Computed values

At the rev-vdW-DF2 level, ZrHf<sub>3</sub>S<sub>5</sub>Se<sub>3</sub> in No. 156 shows a volume of 23 Å³/atom.
At the DFT-LDA level, C<sub>2</sub>H<sub>4</sub>Sb<sub>4</sub> in No. 9 (3 GPa) shows a volume of 15 Å³/atom.
According to rev-vdW-DF2, Nb3VO10 in Pm has a volume of 12 Å³/atom.
According to SevenNet-0 (machine-learned potential), HgCd<sub>5</sub>O<sub>6</sub> in No. 12 (under biaxial strain of +1.6% in the (001) plane) has a volume of 14 Å³/atom.
At the rev-vdW-DF2 level, Mo<sub>3</sub>TiSe<sub>2</sub>Te<sub>6</sub> in No. 156 shows a volume of 24 Å³/atom.
According to r2SCAN+D3(BJ), NbNaS<sub>2</sub> in No. 187 has a volume of 18 Å³/atom. As measured, NbNaS2 (P63/mmc) has a volume of 17.81 Å³/atom (diffraction).
According to DFT (PBEsol), Sn<sub>2</sub>SrBa<sub>2</sub>O<sub>7</sub> in No. 139 (5 GPa) has a volume of 14 Å³/atom.
According to r2SCAN meta-GGA, TiPbO<sub>3</sub> in No. 161 has a volume of 13 Å³/atom. Measurements on TiPbO3 (P4mm) find a volume of 12.62 Å³/atom (298 K, diffraction).
At the HISS level, Sr2FeNbO6 in C2/m (+2.4% uniaxial strain along [010]) (remark: not the ground state) shows a volume of 12 Å³/atom.
According to DFT-LDA, VMgI<sub>4</sub> in No. 12 (ferromagnetic alignment) has a volume of 30 Å³/atom.
According to PET-OMAD-S (machine-learned potential), Ti<sub>3</sub>Sr<sub>2</sub>BaO<sub>9</sub> in No. 123 (under biaxial strain of +0.5% in the (100) plane) has a volume of 12 Å³/atom.
According to PET-OMat-S (machine-learned potential), Zn<sub>4</sub>Hg<sub>3</sub>S<sub>3</sub>Te<sub>4</sub> in No. 160 has a volume of 28 Å³/atom.
According to CHGNet 0.3.0 (machine-learned potential), cubic SrSnO3 in Pm-3m (+1.5% biaxial strain in the (111) plane) has a volume of 14 Å³/atom. When unstrained SrSnO3 (Pnma) is measured, the volume is 13.07 Å³/atom (diffraction).
At the BEEF-vdW level, AuAg in Pm-3m shows a volume of 19 Å³/atom.
At the PET-OMAD-S (machine-learned potential) level, Hg<sub>6</sub>MgTe<sub>7</sub> in No. 160 shows a volume of 34 Å³/atom.
According to PET-OMat-S (machine-learned potential), Ge<sub>7</sub>C in No. 25 (under biaxial strain of +1% in the (010) plane) has a volume of 21 Å³/atom.